Calculated properties

At the GGA-PBEsol level, Ba4PbAt4 in C2/m shows a mean atomic volume of 50.0 Å³/atom.

According to HSE06, orthorhombic NbSn2 in Fddd has a calculated bandgap of 0.00 eV. Experiment gives it a band gap of 0 eV (a metal, no gap).

At the HSE06 level, monoclinic TlInTiF6(010) in Cm (6.0 Å thick) shows an ionization potential of 6.66 eV.

At the GGA-PBEsol level, orthorhombic Sn6Ge2Te5Se3 in Immm shows a mean atomic volume of 27.8 Å³/atom.

At the PBEsol+DMFT level, Al on the As site (Al(As)) in hexagonal Ti3Mn3SiAs2 in P-62m (sublattice concentration 1/6) shows a maximum long-time d-shell magnetic moment in the paramagnetic phase of 1.725 μ_B and a largest instantaneous d-electron local moment of 2.574 μ_B.

According to r²SCAN, Au on the Zr site (Au(Zr)) in CdI2-type zirconium ditelluride (sublattice concentration 1/9) has a density of electronic states g(E) within roughly 0.4 eV on either side of the Fermi level of 0.288 states/eV per atom.

At the LDA level, cubic K2MnH6 in Fm-3m shows a K0 of 20 GPa.

At the r²SCAN level, tetragonal V8W(100) in I4/mmm (8.9 Å thick) shows a surface energy per unit area of 2.72 J/m².

At the HSE06 level, the (100) surface of Zr2TaSi2 in P4/mbm (10.2 Å film) shows a density of electronic states g(E) within roughly 0.2 eV on either side of the Fermi level of 0.616 states/eV per atom.

According to GGA-PBEsol, the (010) surface of TiTaAl4 in Cmcm (18.2 Å film) has a calculated bandgap of 0.00 eV.

According to r²SCAN, monoclinic Ca2Mg10AlIn2Ga in C2 has a mean atomic volume of 23.4 Å³/atom.

At the GGA-PBEsol level, hexagonal W2MoCrN4(11-20) in P-6m2 (5.6 Å thick) shows a calculated bandgap of 0.00 eV.

At the GGA-PBEsol level, BaLaCuS3 in P21/m (remark: doubtful) shows a hole eff. mass (directional harmonic avg.) of 1.472 m₀.

According to PET-OMAD-S (machine-learned potential), tetragonal La5GaSe4 in I4/m has a formation energy per atom of -1.65 eV atom⁻¹.

At the optB86b-vdW level, Si on the Al site (Si(Al)) in kappa-Co3AlC (with 12.5% silicon) shows a density of electronic states g(E) within roughly 0.4 eV on either side of the Fermi level of 0.756 states/eV per atom.

At the HSE06 level, trigonal CsGeBiBr6 in P312 shows a calculated maximum gap around the Fermi energy of 3.514 eV and a calculated HOMO-LUMO gap of 3.514 eV.